Calculated properties

Calculations on Ru6Co4CuNi (P3m1) with HSE yield a net magnetic moment of 0.80 μB per atom.
Calculations on BaO6 (C2/c) (+3.6% shear strain between [001] and [010]) with r²SCAN yield a mean distance to the nearest neighbour of 1.515 Å, a shortest distance from Ba to its first shell of neighbours of 2.732 Å and a longest distance from Ba to its first shell of neighbours of 2.989 Å.
With HSE06+D3, we obtain for C2Cl4N3P (Cmcm) (at 1 GPa) a computed smallest direct gap of 4.852 eV and a hole mass (harmonic mean over directions) of 1.576 m_e.
With r²SCAN, we obtain for Pt$_5$CuSi (#123) (in the Pt$_5$AgSi lattice) an elastic constant C33 of 237.2 GPa, an elastic constant C44 of 59.80 GPa, a Poisson's ratio (Hill average) of 0.348, a longitudinal speed of sound in a polycrystal of 4.044 km/s, a transverse speed of sound in a polycrystal of 1.953 km/s and an elastic Debye temperature of 261.4 K.
With r²SCAN, we obtain for Sr2CaGa2P4 (P1) (+0.5% uniaxial strain along [100]) a volume of 24.1 Å³ per atom.
Calculations on Cu2HgGeS4 (Ama2) with MACE-MPA-0 (machine-learned potential) yield a volume of 20.8 Å³ per atom. Measurements on Cu2HgGeS4 (I-42m) find a volume of 19.84 Å³/atom (diffraction).
Calculations on Nb6Cr5Ni (Immm) (-3.6% uniaxial strain along [001]) with WC yield a computed band gap of 0.00 eV.
Calculations on MgMnSn (P4/nmm) (spins ferromagnetic) with v2-sregTM yield a net magnetic moment of 0.81 μB per atom.
With GGA-PBEsol, we obtain for CeNi2In (Fm-3m) (remark: without LO-TO splitting) a highest zone-center phonon frequency of 157 cm⁻¹.
Calculations on indium(II) telluride (#225) (under uniaxial strain of +2.4% in the [111] direction) with rSCAN yield a computed band gap of 0.00 eV. Experiment gives unstrained InTe (tetragonal TlSe-type, I4/mcm) a band gap of 0.4 eV (77 K, scanning tunnelling spectroscopy).
Calculations on VRuCoAl (P4mm) (on the lattice of VRuCoGa) with r²SCAN yield a bulk modulus of 207 GPa.
With rev-vdW-DF2, we obtain for BiTeF (#186) a volume of 27.2 Å³ per atom.